L21 Fe2CrAl
functional: r²SCAN+DMFT at 600 K with a fixed double counting, paramagnetic, from the conductivity under 0.5 eV
plasma energy of the conductivity under 0.5 eV by DMFT: 2.87 eV

Cu2O (space group Pn-3m), (221) surface
functional: r²SCAN
surface energy: 1.0 J/m²

SrSi6N8 (space group Imm2)
functional: HSE
computed band gap: 4.5 eV
observed: band gap = 3.6 eV (powder, diffuse reflectance edge)

BaPd2Al5 (space group Immm)
functional: r²SCAN
density: 5.07 g/cm³
energy above competing phases: -19 meV/atom
cohesive energy: 4.16 eV/atom
states at Fermi level: 0.30 per eV per atom

samarium palladium antimonide (SmPdSb2) (space group No. 129)
functional: first-order quasi-harmonic phonons in HSE06 (with r²SCAN's k-mesh correction)
volume at 300 K with vibrations by HSE06: 24.32 Å³ per atom
share of the positive part of the expansion at 300 K that modes with a negative Grüneisen parameter cancel, by HSE06: 0.00 %

chalcopyrite MgGeAs2, temperature: 300
functional: HSE
lattice thermal conductivity along c at 300 K by the Boltzmann equation in HSE06: 17.12 W/(m K)

vanadium molybdenum silicide (VMo4Si3) (space group No. 140), (101)-oriented surface
functional: r²SCAN
work function: 4.3 eV

potassium mercury fluoride (K2Hg3F8) (space group No. 12)
functional: r²SCAN
bulk modulus: 33 GPa

CaGdHg2 intermetallic (space group No. 225)
functional: r²SCAN
volume: 26 Å³ per atom

hafnium vanadium oxide (HfV2O6) (space group No. 60)
functional: r²SCANh
remark: the magnetic order is undecided
largest atomic moment: 0.76 μB
magnetisation: 0.26 T
lead of parallel spins over the best other order: 1 meV per magnetic atom

CuHg2BSe4 (space group No. 121)
functional: r²SCAN+rVV10
formation energy: -0.2 eV per atom

silver zinc gallium sulfide (AgZn2GaS4) (space group No. 121)
functional: ensemble Monte Carlo (on r²SCAN's valleys corrected by HSE06)
mean velocity of electrons over their first 50 nm at 100 kV/cm: 2.34 10⁷ cm/s
drift velocity of electrons at 100 kV/cm: 1.48 10⁷ cm/s

Ag2HgSiTe4 (space group I-42m)
functional: Boltzmann equation in r²SCAN+rVV10
share of the lattice thermal conductivity that is tunnelling between modes at 300 K by the Boltzmann equation in r2SCAN: 22.77 %
ratio of the best direction's lattice thermal conductivity to the worst's at 300 K by the Boltzmann equation in r2SCAN: 1.20
lattice thermal conductivity in its worst direction at 300 K by the Boltzmann equation in r2SCAN: 0.40 W/(m K)
mean width of the phonons, as a share of their frequency, at 300 K by the Boltzmann equation in r2SCAN: 7.14 %
mean lattice thermal conductivity in r2SCAN with dispersion forces at 300 K: 0.50 W/(m K)

ZnAlAsS (space group No. 24), bands: hse06, direction: fastest, kelvin: 300, field: 100, length: 50, height: 0.4
functional: ensemble Monte Carlo (on r²SCAN's valleys corrected by HSE06, with an input set by hand)
remark: with an input chosen by hand
mean velocity of electrons over their first 50 nm at 100 kV/cm: 1.77 10⁷ cm/s
electron mobility along the field by Monte Carlo: 390 cm²/(V s)

LiTa3O8 (space group P21/c), (102) surface
functional: r²SCAN
surface energy: 1.1 J/m²

Mn8Rh (space group I4/mmm)
functional: r²SCAN
density: 6.86 g/cm³
energy above competing phases: 23 meV/atom
cohesive energy: 3.60 eV/atom
states at Fermi level: 0.64 per eV per atom

BaPdSn intermetallic (space group No. 62)
functional: r²SCAN
density: 7.47 g/cm³
energy above competing phases: 88 meV/atom
cohesive energy: 3.86 eV/atom
states at Fermi level: 0.26 per eV per atom

Ca2La3N4 (space group C2/m)
functional: r²SCAN
transmittance of daylight through a film 10 nm thick: 58 %
plasmonic quality −ε1/ε2 at 633 nm: 0.00
reflectance at 633 nm: 27 %
contrast of the reflectance between polarisations at 633 nm: 7 points

Zr6MoZn5 intermetallic (space group No. 65)
functional: r²SCAN
magnetic moment: 0.0 μB per atom

ZnSnBi2 intermetallic (space group No. 122), (116)-oriented surface
functional: r²SCAN+rVV10
surface energy: 0.5 J/m²

lutetium bismuth oxide (LuBi3O6) (space group No. 148)
functional: G0W0@r²SCAN (with r²SCAN's spin-orbit coupling added)
computed least direct gap by G0W0 with spin-orbit coupling: 3.72 eV
computed excess of the least direct gap over the band gap by G0W0 with spin-orbit coupling: 0.00 eV

CaTiV(PO4)3 (space group No. 161)
functional: r²SCAN+U
formation energy: -2.9 eV per atom

Ba6Ga2O8(O2) (space group No. 87), temperature: 300
functional: r²SCAN
lattice thermal conductivity along c at 300 K by the Boltzmann equation in r2SCAN: 1.73 W/(m K)

HfNiSi (space group Pnma)
functional: r²SCAN
volume: 14 Å³ per atom